Simulation summary

1. Sr3Co2O4Cl2 (No. 139): DFT-PBEsol (remark: without LO-TO splitting) top optical phonon 512 cm⁻¹
2. In2Au2Sn (No. 11): PET-OMAD-S (machine-learned potential) (remark: without LO-TO splitting) top optical phonon 162 cm⁻¹
3. FeIn2S4 (No. 121): PET-OMat-S (machine-learned potential) (remark: without LO-TO splitting) top optical phonon 312 cm⁻¹ [observed: FeIn2S4 (alloy, Fd-3m): highest zone-centre phonon = 370 cm⁻¹ (Raman scattering)]
4. In3Se4 (No. 12): PET-OMat-S (machine-learned potential) (remark: without LO-TO splitting) top optical phonon 182 cm⁻¹